First-principles data

At the r²SCAN level, Ca$_\text{Sn}$ (site 2 of 2) in SnS$_2$ (R$\bar{3}$m, rhombohedral) (1 in 12) (remark: doubtful: the cell, or its vacuum, may be too small for this result) shows a largest single-site spin moment (m$_{max}$) of 0.489 Bohr magnetons. According to r2SCAN+rVV10, neutral v$_\text{Se}$ (7-fold site) in Na$_6$CoSe$_4$ (P6$_3$mc, hexagonal) (44-atom cell) has a largest single-site spin moment (m$_{max}$) of 2.409 Bohr magnetons. In experiments on CoTiO3 (R-3), the ordered moment is 3.08 μB (ilmenite, for Co, 1.5 K, neutron powder diffraction). According to r²SCAN, CoTiO$_3$ (R$\bar{3}$, rhombohedral) has a largest single-site spin moment (m$_{max}$) of 2.636 Bohr magnetons. According to HSE, a freestanding sheet of CoFCl (P2$_1$/m, monoclinic) (1 layer) has a largest single-site spin moment (m$_{max}$) of 2.688 Bohr magnetons. At the GGA-PBEsol level, neutral Cu$_\text{i}$ in NiMoF$_6$ (R$\bar{3}$, rhombohedral) (32-atom cell) (remark: doubtful: the result may have an error that comes from the set-up or the analysis) shows a largest single-site spin moment (m$_{max}$) of 1.511 Bohr magnetons. According to r2SCAN+rVV10, the (1 0 0) KNa$_2$CrO$_4$ surface (I$\bar{4}$2m, tetragonal) (5.7 Å film) has a largest single-site spin moment (m$_{max}$) of 0.805 Bohr magnetons. At the GGA-PBEsol level, neutral v$_\text{La}$ in CaLaPTe (R3m, rhombohedral) (28-atom cell) (remark: doubtful: differences from other cells or methods may come from unequal k-meshes, smearings or other settings) shows a largest single-site spin moment (m$_{max}$) of 0.070 Bohr magnetons. According to DFT-LDA, the neutral point defect V_Hg (next to 4 Te) in Hg5 S1 Se1 Te3 (#8) (30-atom host supercell) has a largest single-site spin moment (m$_{max}$) of 0.000 Bohr magnetons. At the HSE12s level, the (1 0 0) NiTa$_2$O$_6$ surface (P4$_2$/mnm, tetragonal) (9.5 Å film) shows a largest single-site spin moment (m$_{max}$) of 1.801 Bohr magnetons. At the r²SCAN level, the (11$\bar{2}$0) Nd$_2$O$_2$S surface (P$\bar{3}$m1, trigonal) (3.9 Å film) shows a largest single-site spin moment (m$_{max}$) of 2.842 Bohr magnetons. According to r²SCAN, the (010) surface of Cs4RuO4 (C2/m) (9.9 Å film) has a largest single-site spin moment (m$_{max}$) of 1.147 Bohr magnetons. According to N12, Hg$_\text{In}$ in delafossite AgInO$_2$ (1 in 7) has a largest single-site spin moment (m$_{max}$) of 0.060 Bohr magnetons. According to HSE, the (0 0 1) MgMnF$_4$ surface (C2/c, monoclinic) (5.5 Å film) has a largest single-site spin moment (m$_{max}$) of 4.435 Bohr magnetons. At the DFT-LDA level, Sc3CrS6 (R-3) (remark: doubtful: the run may have ended in a false, metastable or unconverged electronic or spin state) shows a largest single-site spin moment (m$_{max}$) of 0.252 Bohr magnetons. At the GGA-PBEsol level, Ca$_2$LaFeO$_6$ (R$\bar{3}$, rhombohedral) (remark: not the ground state) shows a largest single-site spin moment (m$_{max}$) of 2.312 Bohr magnetons. According to r²SCAN, the (1 0 0) Cr$_2$MnZnF$_8$ surface (C2/m, monoclinic) (3.4 Å film) (remark: not the ground state) has a largest single-site spin moment (m$_{max}$) of 4.318 Bohr magnetons.